We ran r2SCAN on La2CSe (P63/mmc) and found that its formation energy is -1.23 eV/atom. We ran rev-vdW-DF2 on alpha-bismuth telluride (+3% uniaxial strain along [11-20], other dimensions held) and found that its computed band gap is 0.22 eV. In experiments on unstrained Bi2Te3 (rhombohedral tetradymite, R-3m), the band gap is 0.15 eV (spectroscopy). When Na3LiSr2O4 (Cm) is calculated with mTASK, the computed band gap is 6.18 eV. When mercurous fluoride (I4/mmm) is calculated with PET-OMat-S+D3(BJ) (machine-learned potential) (remark: without LO-TO splitting), the highest zone-center phonon frequency is 330 cm-1. When Ca2HgF6 (Immm) is calculated with LDA (remark: doubtful: it includes the strain energy of another functional's geometry), the formation energy is -3.32 eV/atom. When Zn3ScAlS6 (R3m) is calculated with r²SCAN+D3(BJ)-ATM, the hole mass (harmonic mean over directions) is 0.763 m_e. When TaRh (P4/mmm) is calculated with MACE-MPA-0 (machine-learned potential), the elastic constant C44 is 81.25 GPa, the Poisson's ratio (Hill average) is 0.360, the longitudinal speed of sound in a polycrystal is 4.698 km/s, the transverse speed of sound in a polycrystal is 2.197 km/s and the elastic Debye temperature is 292.5 K. When Fr2AsCl5 (I4mm) (-0.75% biaxial strain in the (001) plane) is calculated with r2SCAN (remark: without LO-TO splitting), the highest zone-center phonon frequency is 364 cm-1. We ran MS1 on magnesium boron nitride (P4/mmm) (-1.2% uniaxial strain along [110]) and found that its energy relative to the unstrained cell is 0.780 meV/atom and its uniaxial stress, positive in tension is -1.780 GPa. We ran r2SCAN on Ti4ZrN4 (I4/m) and found that its density of states within about 0.2 eV of the Fermi level is 0.469 states/eV per atom. We ran mBEEF on Pb2TiSnO6 (P4mm) and found that its computed band gap is 2.13 eV. We ran vdW-DF-cx on CuO (P42/mmc) (+4.5% biaxial strain in the (100) plane, other dimensions held) and found that its lowest optical phonon at the zone centre (negative if imaginary) is 149.0 cm⁻¹. We ran SevenNet-l3i5+D3(BJ) (machine-learned potential) on MgZn2F6 (P-31m) and found that its bulk modulus is 94 GPa. When WCo2Ni (I4/mmm) is calculated with PBEsol, the formation energy is -0.08 eV/atom. When InMnGaF6 (P312) (-1.5% biaxial strain in the (0001) plane) is calculated with PBEsol+U, the largest spin moment on one atom is 4.680 μB. We ran evGW@r²SCAN on orthorhombic barium disilicide (+0.8% biaxial strain in the (010) plane) and found that its computed band gap is 1.58 eV. In the lab, unstrained BaSi2 (Pnma) shows a band gap of 1.24 eV (diffuse reflectance).